r2SCAN run on BaMo2O7 (P21/c) finished: ρ = 4.82 g/cm³, signed distance to the hull of all other phases (positive above) = 39 meV atom⁻¹, atomization energy per atom = 5.76 eV/atom
r2SCAN run on Hf2VN4 (P-1), spin polarisation off finished: theoretical minimum vertical gap between the valence and conduction bands = 0.27 eV
r2SCAN run on Ca2Fe2TaN5 (P1) finished: ρ = 6.22 g/cm³, signed distance to the hull of all other phases (positive above) = 19 meV atom⁻¹, atomization energy per atom = 5.47 eV/atom
r2SCAN+rVV10 run on KTiTe2 (Cm), (110)-oriented surface finished: surface energy σ = 0.45 J m⁻²
r2SCAN+rVV10 run on Sb4As2Te3 (P3m1) finished: mean atomic volume = 29.3 Å3/atom
r2SCAN+U+rVV10 run on CoSn2O6 (P1) finished: mean atomic volume = 12.0 Å3/atom
HSE06 run on GaAlO3 (R3c) finished: theoretical minimum vertical gap between the valence and conduction bands = 5.97 eV [lab value: GaAlO3 (alloy, R-3c): band gap 6.45 eV (film, XPS energy-loss onset)]
r2SCAN run on Rb2Ti2C9S4 (P-3m1) finished: ρ = 2.64 g/cm³, signed distance to the hull of all other phases (positive above) = 71 meV atom⁻¹, atomization energy per atom = 6.07 eV/atom, N(E_F) = 0.28 per eV per atom
r2SCAN+U run on KMoO2 (R-3m) finished: heat of formation = -1.92 eV/atom
r2SCAN run on Sm5Fe2Ga (I4/mcm) (remark: 4f moments left out) finished: magnetization M = 0.00 μB per atom
PBEsol run on Ti2CoPd5 (Cmcm) finished: ρ = 10.21 g/cm³, signed distance to the hull of all other phases (positive above) = 48 meV atom⁻¹, N(E_F) = 0.43 per eV per atom
r2SCAN+rVV10 run on MnCo2As2 (R3m) finished: mean atomic volume = 14.2 Å3/atom